Computed values

- orthorhombic Hg3ZnS2Se2 [Cmm2]: LDA (remark: without LO-TO splitting) highest zone-center phonon frequency 291 cm⁻¹
- rhombohedral GeBiTe3 [R-3], [1-100] axis strained uniaxially by +1.5%: PET-OMat-S+D3(BJ) (machine-learned potential) (remark: without LO-TO splitting) highest zone-center phonon frequency 277 cm⁻¹
- rhombohedral YInSe2 [R-3m]: PET-OMAD-S (machine-learned potential) (remark: without LO-TO splitting) highest zone-center phonon frequency 205 cm⁻¹
- hexagonal Ti2Sn [P6_3/mmc], biaxially strained by +3% in the (0001) plane, cell otherwise fixed: r2SCAN (remark: without LO-TO splitting) highest zone-center phonon frequency 281 cm⁻¹
- K3HCl2 [P-3m1], -0.75% uniaxial strain along [11-20]: r2SCAN (remark: without LO-TO splitting) highest zone-center phonon frequency 633 cm⁻¹
- orthorhombic Zr2TiSiO8 [C222]: PET-OMAD-S (machine-learned potential) (remark: without LO-TO splitting) highest zone-center phonon frequency 856 cm⁻¹
- orthorhombic Cd2Hg2S3Se [Amm2]: r2SCAN (remark: without LO-TO splitting) highest zone-center phonon frequency 285 cm⁻¹
- chalcopyrite ZnSiP2 [I-42d], -3% uniaxial strain along [110], other dimensions held: r2SCAN (remark: without LO-TO splitting) highest zone-center phonon frequency 509 cm⁻¹ [observed: unstrained ZnSiP2 (I-42d): highest zone-centre phonon = 494 cm⁻¹ (optical phonon spectroscopy)]
- CrB-type NbB [Cmcm], biaxially strained by +4.5% in the (010) plane, cell otherwise fixed: HSE06 (remark: without LO-TO splitting) highest zone-center phonon frequency 511 cm⁻¹
- rhombohedral BaPdNiGa [R3m]: PBEsol (remark: without LO-TO splitting) highest zone-center phonon frequency 224 cm⁻¹
- rhombohedral BaSrLaRuO6 [R3]: HSE06 (remark: not the ground state; without LO-TO splitting) highest zone-center phonon frequency 750 cm⁻¹
- HgZn3Se2Te2 [Pm]: r2SCAN (remark: without LO-TO splitting) highest zone-center phonon frequency 210 cm⁻¹
- tetragonal Mn4Pd3Pt [P4/mmm]: PET-OMat-S (machine-learned potential) (remark: not the ground state; without LO-TO splitting) highest zone-center phonon frequency 226 cm⁻¹
- Pd4Ni [Immm], on the lattice of Rh4Ni: MACE-MPA-0 (machine-learned potential) (remark: without LO-TO splitting) highest zone-center phonon frequency 230 cm⁻¹
- tetragonal Co2HfSi2 [I4/mmm]: r2SCAN (remark: without LO-TO splitting) highest zone-center phonon frequency 537 cm⁻¹
- tetragonal CsMg4PAs2 [P4/mmm]: vdW-DF-cx (remark: without LO-TO splitting) highest zone-center phonon frequency 327 cm⁻¹